TiSrLi2O4 [Ama2]
functional: r2SCAN
ΔHf: -2.88 eV atom⁻¹

PtBa2H4 [I4/mmm]
functional: HSE06
calculated E_gap: 2.38 eV

Al2CuLiSe4 [I-4]
functional: HSE06
calculated minimum direct band gap: 3.00 eV
mass density: 4.07 g/cm³
signed distance to the hull of all other phases (positive above): 3 meV atom⁻¹

Ca2SiB7 [Pmc2_1], compare: mixture
functional: RPBE
RPBE equilibrium volume: 11.89 A^3/atom
E_form (GGA-RPBE): -0.381 eV atom⁻¹

NbRhO4 [P2_1]
functional: r2SCAN
electronic part of the relative permittivity at the r²SCAN level: 8.81

PuUBr6 [P-6]
functional: r2SCAN+rVV10
mass density: 6.71 g/cm³
signed distance to the hull of all other phases (positive above): -4 meV atom⁻¹
E_coh per atom: 4.18 eV atom⁻¹
Fermi-level density of states: 0.91 per eV per atom

Au3Tm [Pmma]
functional: PBE
mass density: 16.03 g/cm³
signed distance to the hull of all other phases (positive above): 24 meV atom⁻¹
Fermi-level density of states: 0.39 per eV per atom

ZrBaN2 [P4/nmm]
functional: G0W0 with the Wannier-Mott model (from r2SCAN)
remark: with the Wannier-Mott model standing in for that equation
calculated G0W0+BSE optical gap: 2.12 eV
measured: band gap 1.97 eV (polycrystal, optical absorption edge)

iron(III) oxyfluoride [Pmn2_1]
functional: r2SCAN+U+rVV10
net spin moment: 0.00 μB/atom

Al5Cu2Ce [Immm]
functional: r2SCAN
remark: the magnetic order is undecided
net spin moment: 0.12 μB/atom

Sn3Cu4Ti2 [P3m1]
functional: r2SCAN
net spin moment: 0.00 μB/atom

beta-zirconium monosilicide [Cmcm]
functional: PBE
modulus of rigidity: 93 GPa
tensile modulus: 229 GPa

Ni2O2F [C2/m]
functional: r2SCAN
remark: the magnetic order is undecided
net spin moment: 0.40 μB/atom

TaKTe3 [Cmc2_1]
functional: r2SCAN+rVV10
mass density: 6.05 g/cm³
signed distance to the hull of all other phases (positive above): 21 meV atom⁻¹
E_coh per atom: 4.01 eV atom⁻¹
Fermi-level density of states: 0.20 per eV per atom

AuCu2LaSi [I4mm]
functional: r2SCAN
mass density: 8.86 g/cm³
E_coh per atom: 4.48 eV atom⁻¹
Fermi-level density of states: 0.477 per eV per atom

zinc imide [Cc]
functional: r2SCAN
ΔHf: -0.17 eV atom⁻¹